Calculations on Ge2Sn4Se5Te (space group P3m1) ((11-20) plane strained biaxially by -1.5%, remaining dimensions unchanged) with N12 yield an energy relative to the unstrained cell of 3.549 meV/atom and a mean in-plane stress, positive in tension of -1.279 GPa.
Calculations on In5NP3As (space group Imm2) (-1% uniaxial strain along [100]) with GFN1-xTB (tight binding) yield a lowest optical phonon at the zone centre (negative if imaginary) of 25.03 cm⁻¹.
With LDA, we obtain for the barium tin oxide Ba4Sn3O10 (space group I4/mmm) (remark: doubtful: it includes the strain energy of another functional's geometry) an energy of formation of -2.7 eV per atom.
Calculations on the sodium aluminum tin sulfide NaAlSnS4 (space group I-4) with HISS yield a calculated band gap of 4.6 eV.
With PBEsol, we obtain for the scandium gallium nitride ScGaN2 (space group P3m1) a calculated band gap of 2.2 eV.
Calculations on CuNiGe3O8 (space group Cm) ((100) plane strained biaxially by -2.25%, remaining dimensions unchanged) with vdW-DF-C09 yield a largest spin moment on one atom of 1.530 μB.
Calculations on Hg2ZnSeTe2 (space group Cm) with PET-OMat-S (machine-learned potential) yield a shear modulus (Hill average) of 16.18 GPa, a Young's modulus (Hill average) of 42.54 GPa, a Poisson's ratio (Hill average) of 0.315, a longitudinal speed of sound in a polycrystal of 2.950 km/s, a transverse speed of sound in a polycrystal of 1.534 km/s and an elastic Debye temperature of 160.6 K.
With SCAN, we obtain for BaAs2Te4 (space group R-3m) a mean electron mass of 0.12 electron masses.
With PET-MAD-S 1.6 (machine-learned potential), we obtain for the Ta-Ru compound Ta3Ru (space group Cmcm) an energy of formation of -0.2 eV per atom.
With HISS, we obtain for Sr2ZnCd3Pb2Si2 (space group C2) a volume of 25 Å³ per atom.
Calculations on Zr4CO3 (space group Pm-3m) with r2SCAN yield a volume of 12 Å³ per atom.
With r2SCAN, we obtain for Y3N2 (space group P-3m1) a volume of 18 Å³ per atom.
Calculations on the Cr-Au compound CrAu4 (space group C2/m) ((001) plane strained biaxially by +4.5%, remaining dimensions unchanged) with HISS yield a calculated band gap of 0.0 eV.
With HSE06, we obtain for the palladium copper oxide PdCuO2 (space group R-3m) (remark: doubtful: the run may have ended in a false, metastable or unconverged electronic or spin state) a density of states within about 0.2 eV of the Fermi level of 0.527 states/eV per atom and a mean Fermi velocity of 4.140 10⁵ m/s.
With r2SCAN, we obtain for Hf2TaN2 (space group R-3m) a resistivity from phonons at 300 K (in the basal plane) of 70.50 μΩ cm, a resistivity from phonons at 300 K (along c) of 24.66 μΩ cm, an electron-phonon coupling constant λ of 1.013 and an electrons' mean free path at 300 K of 3.063 nm.
As measured, MoNi4 (I4/m) has a volume of 11.66 Å³/atom (diffraction). With r2SCAN+rVV10, we obtain for MoNi4 (space group I4/m) a volume of 11 Å³ per atom.
With LDA, we obtain for In2Ga3As4Sb (space group R3m) (+2% biaxial strain in the (0001) plane) a calculated band gap of 0.0 eV.
With HSE06, we obtain for CaSnSeO6 (space group P312) a lowest optical phonon at the zone centre (negative if imaginary) of 138.0 cm⁻¹.
With r2SCAN, we obtain for AgIn4AlSe8 (space group P-42m) a density of 5.105 g/cm³, a mean distance to the nearest neighbour of 2.517 Å, a lattice constant a of 5.838 Å, a lattice constant c of 11.70 Å and a mean distance from the Ag site to its 4 nearest neighbours of 2.653 Å.
With HSEsol, we obtain for the magnesium bismuth oxide Mg2Bi2O7 (space group C2/m) an elastic Debye temperature of 281.3 K.
With PBEsol, we obtain for the titanium tungsten oxide Ti3WO8 (space group Immm) (remark: doubtful) a bulk modulus of 234 GPa.
With PBEsol, we obtain for the silver copper aluminum telluride AgCuAl2Te4 (space group I-4) (biaxially strained by +3% in the (100) plane) (remark: without LO-TO splitting) a top optical phonon of 309 cm⁻¹.
With HSEsol+SOC, we obtain for Sn2Ge9Pb (space group P3m1) a calculated band gap of 0.0 eV.
With MS2, we obtain for the barium strontium gold antimonide BaSrAuSb (space group F-43m) a hole mass (harmonic mean over directions) of 0.218 m_e.